pyrite-type OsS2 (Pa-3)
functional: vdW-DF2
theoretical energy band gap: 0.00 eV
observed: optical gap = 2.0 eV (300 K, direct)

Ag2In2GeSe6 (Cc, #9), on the r2SCAN+rVV10 structure
functional: G0W0 from PBE
theoretical energy band gap: 1.26 eV
observed: optical gap = 1.55 eV (single crystal, 300 K)

1T-ZrSe2 (P-3m1, #164)
functional: hybrid DFT (HSE06)
theoretical energy band gap: 1.10 eV
observed: optical gap = 1.2 eV (C6 (CdI2 type), 298 K)

RbFeMo2O8 (P-3m1, #164)
functional: optB88-vdW
theoretical energy band gap: 1.09 eV

NdPO4 (P21/c)
functional: PBE0
remark: 4f levels left out
theoretical energy band gap: 8.26 eV

Pd(IO3)2 (Pbca, #61)
functional: r2SCAN, corrected for spin-orbit coupling
theoretical energy band gap: 1.39 eV

baddeleyite-type HfO2
functional: MS2
theoretical energy band gap: 4.25 eV
observed: band gap = 5.8 eV (monoclinic)

Ca2Fe2O5 (Pnma, #62)
functional: HSE06+D3
theoretical energy band gap: 3.23 eV

Mn2ZnAs2 (P-3m1, #164)
functional: hybrid DFT (HSE06)
theoretical energy band gap: 1.16 eV

beta-NaBH4 (P4_2/nmc, #137)
functional: vdW-DF3-opt2
theoretical energy band gap: 6.20 eV

CsSmGeSe4 (P2_12_12_1, #19), on the r2SCAN+rVV10 structure
functional: DD-r2SCANH
remark: 4f levels left out
theoretical energy band gap: 3.12 eV
observed: band gap = 2.2 eV (orthorhombic)

alpha-NaSbS2, on the r2SCAN structure
functional: G0W0 from HSE06
theoretical energy band gap: 2.14 eV
observed: band gap = 1.73 eV (monoclinic, powder, 300 K, UV-Vis diffuse reflectance)

monoclinic CaSi2O5
functional: optB86b-vdW
theoretical energy band gap: 5.03 eV

CdSc2S4 (Fd-3m)
functional: HSE06+D3
theoretical energy band gap: 1.92 eV
observed: optical gap = 2.3 eV (spinel, optical absorption)

calcite-type MgCO3
functional: hybrid DFT (HSE06)
theoretical energy band gap: 7.17 eV

marcasite FeTe2
functional: HSE06, corrected for spin-orbit coupling
theoretical energy band gap: 1.28 eV
observed: band gap = 0.92 eV (thermal gap)